Computed values

crystal; symmetry; case; functional; remark; result; measured
Ga6N4PAs; P3m1; -; DFT-r2SCAN; -; B0 130 GPa; -
IrCo2PtAl4; R-3m; -; MACE-MPA-0 (machine-learned potential); -; lowest optical-branch frequency at the BZ center (negative for an imaginary mode) 81.99 1/cm; -
MgV2Se4; Fd-3m; -; PBEsol+DMFT; -; "largest screened d-shell local moment in the paramagnetic phase 2.116 μB; largest instantaneous d-shell magnetic moment 2.422 μB"; -
PbCdSSe; R-3m; -; DFT-r2SCAN; -; "density ρ 7.253 g cm⁻³; mean nearest-neighbour distance 2.871 Å; lattice parameter a 4.109 Å; unit-cell edge length c 40.46 Å; mean Cd-site bond distance (CN = 6) 2.825 Å"; -
Ga2Li2O3Te; C2; -; DFT-PBEsol; -; mean O-site bond distance (CN = 4) 1.932 Å; -
LaFCl2; P6_3/mmc; +0.8% biaxial strain in the (0001) plane; HSE06+D3; -; volume 24.8 Å3/atom; -
C4H8N2O2Se; P-1; +3% uniaxial strain along [010]; HSE06+D3; -; volume 10.0 Å3/atom; -
GaAgSe2O8; C2/m; +2.4% uniaxial strain along [001]; DFT (LDA); -; electron band mass 0.41 mₑ; -
CuPtNiGa; P4/nmm; -; MACE-MPA-0 (machine-learned potential); -; volume 13.1 Å3/atom; -
Zn5Zr4Hf; P4/mmm; +1.6% uniaxial strain along [100], other dimensions held; DFT-r2SCAN; -; "mean nearest-neighbour distance 2.879 Å; smallest first-neighbour distance of zinc 2.851 Å; maximum first-shell bond length around zinc 3.367 Å"; -
NiCa3O4; R-3c; -; DFT-HSE06; -; calculated bandgap 3.46 eV; -
ZrAl2PbO6; R32; -; MACE-MPA-0 (machine-learned potential); -; E_form -2.67 eV per atom; -
C8H6Te2; P2_1/c; -; PBEsol+D3(BJ); doubtful: it includes the strain energy of another functional's geometry; E_form 0.25 eV per atom; -
InNbO4 (indium orthoniobate); P-1; -; BEEF-vdW; doubtful: it includes the strain energy of another functional's geometry; relative energy vs. P2/c ordering 76.18 meV atom⁻¹; -
Y4N2STe2; C2/m; +0.8% uniaxial strain along [001]; PET-MAD-S 1.6 (machine-learned potential); -; volume 24.3 Å3/atom; -
U3O8; P-31m; -; DFT-HSE06; doubtful; calculated bandgap 0.00 eV; U3O8 (Amm2): band gap = 1.89 eV (film, UV-vis spectroscopy)